{"compound": "La2AsTe", "space_group": "R-3m", "method": "r²SCAN", "lattice constant a [Å]": 4.446, "lattice constant c [Å]": 22.39, "density [g/cm³]": 6.241, "mean distance to the nearest neighbour [Å]": 3.118, "shortest distance between two atoms [Å]": 3.059}
{"compound": "AgBaMg", "space_group": "No. 129", "system": "(100) surface plane, 7.0 Å thin film", "method": "HSE06", "remark": "doubtful: it includes the strain energy of another functional's geometry", "surface energy [J/m²]": 0.5}
{"compound": "Zr3Zn3N", "space_group": "Fd-3m", "system": "Al substituting for Zn (12-fold site), 1 in 12", "method": "PBEsol", "density of states within about 0.4 eV of the Fermi level [states/eV per atom]": 0.639}
{"compound": "ScZn4Zr5", "space_group": "No. 123", "system": "(110) surface plane, 4.6 Å thin film", "method": "PBEsol", "surface energy [J/m²]": 1.7}
{"compound": "As2Te2TiZr", "space_group": "No. 44", "system": "neutral Ti vacancy defect, supercell size: 30 atoms", "method": "LDA", "density of states within about 0.4 eV of the Fermi level [states/eV per atom]": 0.413}
{"compound": "Ni", "method": "LDA", "density of states within about 0.4 eV of the Fermi level [states/eV per atom]": 1.508, "spin polarisation near the Fermi level [%]": -62.06, "largest spin moment on one atom [μB]": 0.644, "experimental value": "ordered moment = 0.6 μB (for Ni, reduced to saturation at 0 K)"}
{"compound": "CoGe3La", "space_group": "No. 107", "system": "(100) surface plane, 8.6 Å thin film", "method": "r²SCAN", "surface energy [J/m²]": 1.1}
{"compound": "CrF6La", "space_group": "No. 225", "system": "(001) surface plane, 8.4 Å thin film", "method": "HSE06", "ionization potential [eV]": 8.4}
{"compound": "Nb2RuSi2", "space_group": "No. 12", "system": "neutral Si on the Nb site, 30-atom supercell, elemental reference states", "method": "TM", "remark": "doubtful: it includes the strain energy of another functional's geometry", "defect formation energy [eV]": 2.0}
{"compound": "BTe4Zr4", "space_group": "No. 12", "system": "(010) surface plane, 5.6 Å thin film", "method": "N12", "work function [eV]": 3.7}
{"compound": "delafossite LaCuO2", "space_group": "R-3m", "system": "Rh substituting for Cu, 1 in 8", "method": "BLYP", "net spin moment of the cell [μB]": 2, "largest spin moment on one atom [μB]": 1.460}
{"compound": "Sc3InO6", "space_group": "R-3", "system": "Pb substituting for Sc (site 1 of 2), 1 in 12", "method": "HSE06", "remark": "doubtful: it includes the strain energy of another functional's geometry", "substitution energy [eV]": 8.5}
{"compound": "ScRhPtIn", "space_group": "I-4m2", "method": "HSE06", "theoretical band gap [eV]": 0.0}
{"compound": "O3Sr2Zn", "space_group": "No. 71", "system": "P atom occupying an O lattice site (next to 1 Zn), substituted fraction x = 1/15", "method": "r2SCAN+D4", "substitution energy [eV]": 5.6}
{"compound": "Rh8Ti", "system": "(110) film, ≈11-Å-thick layer, film plane {100} in the underlying cubic frame, outermost Rh exchanged for Pt", "method": "BLYP", "density of states within about 0.2 eV of the Fermi level [states/eV per atom]": 1.082}
{"compound": "FeNi2Rh", "space_group": "No. 139", "system": "(100) surface plane, 7.1 Å thin film", "method": "PBEsol", "surface energy [J/m²]": 2.6}
{"compound": "Ga4Al2P3As3", "space_group": "Pm", "system": "neutral Ga-on-As antisite (site 2 of 3), 24-atom cell, from the pure elements", "method": "PBEsol", "remark": "doubtful", "defect formation energy [eV]": 1.7}
{"compound": "Ni4Pd", "space_group": "No. 139", "system": "(101) surface plane, 10.1 Å thin film", "method": "HISS", "remark": "doubtful: the cells may be in different spin or electronic states, so their differences needn't come from the stated change", "density of states within about 0.2 eV of the Fermi level [states/eV per atom]": 0.228, "spin polarisation near the Fermi level [%]": -8.47, "largest spin moment on one atom [μB]": 0.998}
{"compound": "In6Ni3Pd", "space_group": "No. 156", "system": "(11-20) surface plane, 8.8 Å thin film", "method": "r²SCAN", "surface energy [J/m²]": 1.0}
{"compound": "Zr6C3N2", "space_group": "C2/m", "system": "(110) surface, 4.7 Å film", "method": "r2SCAN+D3(BJ)", "surface energy [J/m²]": 2.9}
{"compound": "CdSeTe7Zn7", "space_group": "No. 1", "system": "Bi atom occupying a Te lattice site (site 2 of 7), substituted fraction x = 1/14", "method": "r²SCAN", "lattice constant a [Å]": 4.272, "lattice constant b [Å]": 8.358, "lattice constant c [Å]": 13.52, "mean distance from the doped site to its 4 nearest neighbours [Å]": 2.706, "change in volume per atom [%]": 0.297}
{"compound": "AgO4S", "space_group": "No. 2", "system": "Br atom occupying a S lattice site, substituted fraction x = 1/6", "method": "HSE06", "remark": "doubtful: it includes the strain energy of another functional's geometry", "substitution energy [eV]": 7.7}
{"compound": "In2AlAs3", "space_group": "C2221", "system": "(110) surface, 5.6 Å film", "method": "HSE06", "remark": "doubtful: the cells may differ in a second way, such as a distortion that only some of them made, so their differences needn't come from the stated change", "electron affinity [eV]": 3.8}
{"compound": "CuGaSr2", "space_group": "No. 160", "system": "(11-20) surface plane, 4.3 Å thin film", "method": "PBEsol", "surface energy [J/m²]": 0.7}
{"compound": "NbPd2", "space_group": "I4/mmm", "system": "(110) surface, 4.7 Å film", "method": "HSEsol", "density of states within about 0.2 eV of the Fermi level [states/eV per atom]": 0.647}
{"compound": "Pt2Ni2GeSi", "space_group": "P4mm", "system": "neutral Si vacancy, 24-atom cell", "method": "PBEsol", "density of states within about 0.4 eV of the Fermi level [states/eV per atom]": 0.479}
{"compound": "Se4SnZr", "space_group": "No. 10", "system": "sheet, thickness 1 layer", "method": "vdW-DF-cx", "work function [eV]": 6.1}
{"compound": "Ba3In2P4", "space_group": "No. 12", "method": "SevenNet-0 (machine-learned potential)", "volume [Å³ per atom]": 31}
{"compound": "AlC3Nb4 MAX phase", "system": "Cd atom occupying a Nb lattice site (3-fold site), doped with 4.17% cadmium", "method": "BEEF-vdW", "density of states within about 0.4 eV of the Fermi level [states/eV per atom]": 0.315}
{"compound": "CsKNaP", "space_group": "No. 164", "method": "r²SCAN", "energy of formation [eV per atom]": -0.4}
{"compound": "AgIn8", "space_group": "No. 139", "system": "(100) surface plane, 4.9 Å thin film", "method": "PBEsol", "work function [eV]": 4.2}
{"compound": "Al2B5N7", "space_group": "No. 8", "system": "neutral B vacancy defect (site 2 of 3), 42-atom supercell, elemental reference states", "method": "rVV10", "defect formation energy [eV]": 7.8}